Simulation summary

Bi3OsO7 (space group P21, monoclinic) by r²SCAN -> bulk modulus B 114 GPa
FeNi2Sn3 (space group Cmmm, orthorhombic) by r²SCAN -> D_calc 8.37 g/cc, E_coh 3.97 eV atom⁻¹, DOS at the Fermi level 0.462 per eV per atom
V2SiO4 (space group Fd-3m), double counting: following, bands: pbesol, kelvin: 600 by PBEsol+DMFT at 600 K, paramagnetic -> paramagnetic bandgap E_g calculated with DMFT 2.6 eV, largest screened local moment along one axis from paramagnetic DMFT 2.87 μB, max. local √⟨m_z²⟩ (DMFT) 2.96 μB
platinum sesquioxide (Pt2O3) (space group Cmmm, orthorhombic) by r²SCAN -> E_form -0.47 eV atom⁻¹
Zn3PtO5 (space group Pmn21) by r²SCAN -> E_form -1.26 eV atom⁻¹
ZrB2P2 (space group P-6m2), (11-23) surface by r²SCAN -> specific surface energy 0.90 J/m2
Fe2O(PO4) (space group I41/amd, tetragonal) by r2SCAN+U -> average volume per atom 11.3 A^3/atom; vs expt.: Fe2O(PO4) (C2/c): volume = 11.10 Å³/atom (diffraction)
TaNbOs8 (space group Amm2, orthorhombic) by r²SCAN -> D_calc 20.11 g/cc, decomposition energy (negative if stable) 65 meV per atom, E_coh 7.94 eV atom⁻¹, DOS at the Fermi level 0.65 per eV per atom
HgBe3O4 (space group Pmn21, orthorhombic) by r2SCAN+rVV10 -> theoretical minimum direct energy gap 1.53 eV
GaNbMoO7 (space group P21, monoclinic), spin-unpolarized by r2SCAN+rVV10 -> average volume per atom 11.1 A^3/atom
Sc7HfO4N4 (space group P4/mmm, tetragonal) by r²SCAN -> bulk modulus B 214 GPa
Li4CaTeI4 (space group P3m1, trigonal) by r²SCAN -> average volume per atom 33.0 A^3/atom
YPdPt6Al4 (space group I4/mmm, tetragonal) by r²SCAN -> G-modulus 44 GPa, E 122 GPa
In3MoO6 (space group Ibca, orthorhombic) by r2SCAN+U -> D_calc 6.86 g/cc, decomposition energy (negative if stable) 42 meV per atom
SrCdAlF7 (space group Pccn, orthorhombic) by r²SCAN -> D_calc 4.78 g/cc, decomposition energy (negative if stable) 8 meV per atom, E_coh 4.84 eV atom⁻¹
SrTi3Ag5 (space group Pmma, orthorhombic) by r²SCAN -> D_calc 7.03 g/cc, decomposition energy (negative if stable) 31 meV per atom, DOS at the Fermi level 0.36 per eV per atom
Sr2CaH6 (space group P21/c, monoclinic) by r²SCAN -> E_form -0.66 eV atom⁻¹
AuInMoS4 (space group P-3, trigonal) by r2SCAN+rVV10 -> E_form -0.62 eV atom⁻¹
KSrLaTi2ReO9 (space group P3m1, trigonal) by r2SCAN+U -> E_form -3.03 eV atom⁻¹
TiGeNbTe4 (space group P21/c, monoclinic) by r2SCAN+rVV10 -> magnetization M 0.00 μB/atom
Co5Ga8 (space group Pm-3m, cubic) by r²SCAN -> bulk modulus B 127 GPa
V3Tc3MnRu (space group R-3m, rhombohedral), double counting: fixed, kelvin: 600 by r2SCAN+DMFT at 600 K with a fixed double counting -> DMFT magnetic-ion character of the band-edge states (lesser of the two edge values, 0 if there is no gap or a broad band defines it) 0.00 %
Sc2AlN3 (space group P-3m1, trigonal) by r²SCAN -> theoretical minimum direct energy gap 2.27 eV
Zn4SbSe2Br (space group I-42m, tetragonal) by HSE06 -> theoretical minimum direct energy gap 1.97 eV, theoretical E_g^SOC 1.73 eV